Simulation summary

[GGA-PBE] MnP-type NiSi in Pnma: DOS near EF (about ±0.2 eV) = 0.288 states/eV per atom
[WC] rutile NbO2 in P42/mnm: DOS near EF (about ±0.2 eV) = 0.491 states/eV per atom
[GGA-PBEsol] trigonal W2N in P-31m, on the lattice of Nb2N: DOS near EF (about ±0.2 eV) = 0.581 states/eV per atom
[revTPSS] hexagonal MoSb in P63/mmc: calculated Eg = 0.00 eV
[r2SCAN+rVV10] trigonal TiCr3Al2C2 in P3m1 (remark: doubtful: it includes the strain energy of another functional's geometry): E_f = -0.26 eV/atom
[optB88-vdW] graphite (C) in P63/mmc, +0.5% biaxial strain in the (0001) plane: mean atomic volume = 8.8 A^3/atom; vs lab value: unstrained C (P63/mmc): volume = 8.82 Å³/atom (diffraction)
[GGA-PBE] rhombohedral SnPb6SeTe6 in R3m: calculated smallest direct gap = 0.626 eV
[MACE-MPA-0 (machine-learned potential)] CuNi4GaSe8 in F-43m, -0.75% biaxial strain in the (110) plane: mean atomic volume = 19.1 A^3/atom
[GGA-PBE] monoclinic Ge2Si5C5 in Cm: mean atomic volume = 14.1 A^3/atom
[GGA-PBEsol] B27 YCu: crystal density = 6.109 g cm⁻³, mean NN distance = 2.712 Å, a-axis length = 7.061 Å, b lattice parameter = 4.417 Å, unit-cell edge length c = 5.315 Å, avg. NN distance at the Cu site (2 neighbors) = 2.612 Å; vs lab value: a = 7.094 Å (neutron diffraction, on the paper's own axes)
[LDA] cubic MgLi2Sn in Fm-3m: mean atomic volume = 17.5 A^3/atom
[SevenNet-0 (machine-learned potential)] rhombohedral In2GaAlAs4 in R3m: mean atomic volume = 26.6 A^3/atom
[SevenNet-0 (machine-learned potential)] B2 LuIr: polycrystalline longitudinal sound velocity = 3.455 km s⁻¹, aggregate shear-wave velocity VS = 1.391 km s⁻¹, θD^el = 176.1 K; vs lab value: Debye temperature = 254.7 K (cubic, CsCl type, calorimetric, relaxation calorimetry)
[GGA-PBEsol] D019 YAl3, -3.6% biaxial strain in the (0001) plane, other dimensions held: DOS near EF (about ±0.2 eV) = 0.430 states/eV per atom, average in-plane normal stress (+ tensile, − compressive) = -6.899 GPa
[GGA-PBEsol] monoclinic MnPd in C2/m, at 6 GPa: calculated Eg = 0.00 eV; vs lab value: MnPd (P4/mmm) at ambient pressure: band gap = 0 eV (metallic, no gap)
[PBE+D3(BJ)] VS2 in P-3m1: wavenumber of the lowest-lying optical phonon at the Brillouin zone centre (negative if imaginary) = 255.6 1/cm
[r²SCAN] FeCoNi in I4mm, -2% biaxial strain in the (100) plane: net magnetic moment μ = 1.77 μB/atom; vs lab value: unstrained Fe0.3333Co0.3333Ni0.3333 (alloy, Fm-3m): saturation moment per atom = 1.7 μB (5 K, SQUID magnetometry)
[GGA-PBE] rhombohedral Bi2FeAlO6 in R3, -1.2% uniaxial strain along [1-100] (remark: not the ground state): max. atomic spin moment ms = 3.930 Bohr magnetons, E_strain = 0.716 meV/atom, uniaxial stress σ (positive in tension) = -1.586 GPa
[r2SCAN+rVV10] BP in P-6m2, started as P-6m2: mean atomic volume = 16.3 A^3/atom; vs lab value: BP (F-43m): volume = 11.68 Å³/atom (diffraction)
[LDA] half-Heusler ZrCoBi, +0.75% uniaxial strain along [110]: wavenumber of the lowest-lying optical phonon at the Brillouin zone centre (negative if imaginary) = 185.5 1/cm
[GGA-PBE] orthorhombic Er2Ni3Ga5 in Ibam: mean atomic volume = 16.4 A^3/atom
[GGA-PBEsol] monoclinic ZnCdCu4O6 in Cm: mean atomic volume = 11.5 A^3/atom
[GGA-PBE] WMoTe4, two-dimensional (2D) nanosheet, +6% uniaxial strain along a shortest lattice vector: ionisation energy = 4.87 eV
[LDA] triclinic CaZrC4 in P-1, P-1 order with 50% unlike pairs: DOS near EF (about ±0.4 eV) = 0.231 states/eV per atom